DFT results

Formula  Space group  Case  Functional  Average volume per atom [A^3/atom]  measured
Rb2SnO2S  Cmcm, No. 63  -  r²SCAN+rVV10  22.0  -
LaAuS  Pnma, No. 62  -  r²SCAN+rVV10  25.5  -
Co3Bi  P-1, No. 2  -  r²SCAN+rVV10  16.6  -
Pd5Te4  P21/c, No. 14  -  r²SCAN+rVV10  21.6  -
V3Fe3Sn4  R3m, No. 160  -  r2SCAN meta-GGA  17.0  -
Gd3Y13O24  P1, No. 1  -  r2SCAN meta-GGA  15.1  -
Re4Os5B  P-6m2, No. 187  no spin  r2SCAN meta-GGA  13.5  -
ScTa3V2Fe12  I-4m2  -  r2SCAN meta-GGA  13.2  -
Li3LaAs2  Pbcn  -  r2SCAN meta-GGA  20.1  -
Li4CaSeI4  P3m1, No. 156  -  r2SCAN meta-GGA  31.3  -
GeTeSe4  P21/m, No. 11  -  r²SCAN+rVV10  27.6  -
YScO2(O2)  P21/c, No. 14  -  r2SCAN meta-GGA  11.7  -
MgFe4O5  C2221, No. 20  -  r²SCAN+U  11.7  -
Ga2C  R-3m, No. 166  -  r2SCAN meta-GGA  13.8  -
V2FeIr  P42/mmc, No. 131  -  r2SCAN meta-GGA  13.2  -
YCrNbO6  Pc, No. 7  -  r²SCAN+U  11.3  -
AuBO2  P21, No. 4  -  r2SCAN meta-GGA  10.7  -
Fe2As  Pmmn, No. 59  -  r²SCAN+rVV10  13.6  Fe2As (P4/nmm): volume = 13.10 Å³/atom (diffraction)
CaNi3Se4  P2/m, No. 10  -  r2SCAN meta-GGA  18.6  -
Sr2GeO3  P21/c, No. 14  -  r2SCAN meta-GGA  16.2  -
CuRhS2  P3m1, No. 156  -  r2SCAN meta-GGA  16.2  -
K3ZrSeBrF4  I4mm  -  SCAN  24.4  -
Ni2InGaO5  C2/m  -  r²SCAN+U  11.0  -
TbInSiO5  Pbca, No. 61  -  r2SCAN meta-GGA  12.2  -
MnAlSi2  Cmc21, No. 36  -  r2SCAN meta-GGA  13.1  -
Sc2Si5Sb3  P-1, No. 2  -  r²SCAN+rVV10  23.9  -
Cs2BiCu3S4  P213, No. 198  -  r²SCANh  30.7  -
Ga2Ge  Pmna, No. 53  no spin  r2SCAN meta-GGA  20.7  -
GeSiN2S  Cc, No. 9  -  r²SCAN+rVV10  14.6  -
GaTi4SbO12  P2/m, No. 10  -  r²SCANh  10.5  -
AgHg2Si2F13  P-1, No. 2  -  HSEsol  15.2  -
La2MnIrN4  P4/mmm  -  r2SCAN meta-GGA  13.9  -